We ran HSE06 on Cs2FeVSe4 (P4222) and found that its calculated lowest direct bandgap is 2.04 eV.
When ordered Zr0.5Ti0.5O2 (Pca2_1) is calculated with HSE06, the calculated lowest direct bandgap is 4.64 eV. Experiment gives Zr0.5Ti0.5O2 (alloy, Pbcn) a band gap of 3.65 eV (diffuse reflectance at room temperature).